Formula  Space group  System  experiment  Functional  Remark  Result
MoWTe₄  P6̄m2, No. 187  S-on-Te substitution (S_Te) (next to 3 W), on 1 of 16 sublattice sites  -  rVV10  -  theoretical largest spacing between adjacent energy levels near the Fermi level 0.660 eV; theoretical highest occupied to lowest unoccupied eigenvalue gap 0.660 eV
zinc-blende GaN  F-43m  (110) surface, 11.2 Å film  GaN (P63mc): electron affinity = 4.1 eV (n-type)  GGA-PBEsol  -  conduction band minimum below the vacuum level 4.37 eV
GaInP₂  Pm, No. 6  -  GaInP2 (alloy, F-43m): band gap = 1.9 eV (295 K)  HSE06  -  theoretical band gap 1.78 eV
Na2Bi2SeS3  Imm2  -  -  LDA  doubtful: the k-points may have missed a band edge, or a crossing of bands  hole eff. mass (directional harmonic avg.) 0.116 m_0
NaLi₇F₈  Fm3̄m, No. 225  -  -  GGA-PBE  doubtful: it includes the strain energy of another functional's geometry  ΔE_f -2.89 eV per atom
MgZnO₂  P3m1, No. 156  neutral vacancy on the O sublattice (V_O) (next to 4 Mg), 32-atom simulation cell, with respect to the elemental phases  -  PW91  doubtful: it includes the strain energy of another functional's geometry  defect formation energy 6.11 eV
WSSe  P3̄m1, No. 164  two-dimensional structure, 3L  -  PET-OMat-S+D3(BJ) (machine-learned potential)  -  cleaving energy 0.57 J/m2
wurtzite BP  P63mc  (11-20) surface, 6.3 Å film  -  r²SCAN  -  conduction band minimum below the vacuum level 4.28 eV
NbTaMo₂ (110)  Fm3̄m, No. 225  film 4.5 angstroms in thickness  -  GGA-PBE  -  E_vac − E_F 4.45 eV
SnGe₃AsS₂Cl  Pm, No. 6  -  -  rev-vdW-DF2  -  theoretical band gap 0.46 eV
θ-CuGa2  P4/mmm  (001) surface, 11.5 Å film  -  PET-OMat-S (machine-learned potential)  -  E_surf 0.77 J/m2
CoSi  -  (001)-oriented slab, thickness: approx. 9 Å  -  GGA-PBE  -  E_vac − E_F 4.55 eV